First-principles data

compound, symmetry, system, theory, remark, result, measured
TiMnAu4 intermetallic, Cmmm, -, LDA (VWN), -, density of states within about 0.4 eV of the Fermi level 0.502 states/eV per atom; spin polarisation near the Fermi level 16.10 %; largest spin moment on one atom 3.946 μB, -
yttrium scandium gold germanide YScAu2Ge2, P3m1, "(0001) biaxial strain, ε_∥ = +1.6%, ε_⊥ = 0", PET-OMat-S (machine-learned potential), -, lowest optical phonon at the zone centre (negative if imaginary) 59.25 cm⁻¹, -
YSc3In4 intermetallic, I4/mmm, -, optB88-vdW, doubtful: it includes the strain energy of another functional's geometry, formation energy -0.45 eV/atom, -
ZnYGaSn intermetallic, Pmmm, -, GGA-PBEsol, -, calculated band gap 0.00 eV, -
Zn2HgSe2Te, Cm, "[100], [010] shear strain component = +2.25%", WC, -, energy relative to the unstrained cell 0.784 meV/atom; shear stress 0.464 GPa, -
Ti3WCN3, P4/mmm, -, SevenNet-l3i5 (machine-learned potential), -, volume 9.9 Å³/atom, -
TiNi4Al5 intermetallic, P4/mmm, -, r²SCAN, -, density 5.509 g/cm³; mean distance to the nearest neighbour 2.512 Å; lattice constant a 2.860 Å; lattice constant c 15.39 Å; mean distance from the Ti site to its 8 nearest neighbours 2.821 Å, -
Li2ThGeSeS3, Pm, -, GGA-PBEsol, -, electron effective mass 0.67 m_e, -
LuNi2P2, P-3m1, -, PET-OMat-S (machine-learned potential), -, volume 15.3 Å³/atom, -
Zr2CO, R-3m, +0.5% uniaxial strain along [0001], AM05, -, volume 12.4 Å³/atom, -
ordered GeSe0.25Te0.75, Cmmm, -, HSE, -, calculated smallest direct gap 0.340 eV, -
RbK3Zn2As2H2, Pm, -, HSE, -, calculated band gap 2.36 eV, -
scandium indium tungsten oxide ScInW2O8, P-3m1, P = 8 GPa, r²SCAN, -, lattice constant a 5.689 Å; lattice constant c 6.686 Å; density 5.808 g/cm³; mean distance to the nearest neighbour 1.859 Å; shortest distance from O to its first shell of neighbours 1.743 Å; longest distance from O to its first shell of neighbours 1.774 Å, -
HfV2Se4, Imma, -, GGA-PBEsol, -, volume 19.3 Å³/atom, -
gallium bismuth oxide GaBiO4, Cmmm, -, HSE, -, transverse speed of sound in a polycrystal 3.278 km/s; elastic Debye temperature 481.1 K, -
ordered In1.5Ga0.5S3, R3, -, MACE-MPA-0 (machine-learned potential), -, lowest optical phonon at the zone centre (negative if imaginary) 57.57 cm⁻¹, -
P2S3 (diphosphorus trisulfide), Pnma, -, LDA, -, calculated smallest direct gap 0.849 eV, -
FePd (iron palladium), I41/amd, -, HSE, -, magnetic moment 1.85 μB/atom, "Fe0.5Pd0.5 (alloy, Fm-3m): saturation moment per atom 1.604 μB"
vanadium telluride V3Te, Pm-3m, -, r²SCAN, -, formation energy 0.00 eV/atom, -
TiRh2In intermetallic, P4/mmm, -, HSE, -, density of states within about 0.2 eV of the Fermi level 0.409 states/eV per atom; mean Fermi velocity 4.969 10⁵ m/s, -
PdPt2Pb2, R-3m, -, GGA-PBEsol, -, volume 20.7 Å³/atom, -
MnCN2, P-6m2, -, PBEsol+SOC, doubtful: the gap is so narrow that the bands may be inverted, hole mass (harmonic mean over directions) 0.838 m_e, -
InGaB3As5, Cm, -, PET-MAD-S 1.6 (machine-learned potential), -, longitudinal speed of sound in a polycrystal 5.753 km/s; transverse speed of sound in a polycrystal 3.449 km/s; elastic Debye temperature 435.9 K, -
AuSn2 intermetallic, Pnnm, -, AM05, -, density of states within about 0.2 eV of the Fermi level 0.329 states/eV per atom, -